First-principles data

At the B3LYP level, thiospinel MnCr2S4 shows a volume of 19.3 Å³ per atom. Experimentally, it has a volume of 18.45 Å³/atom (diffraction).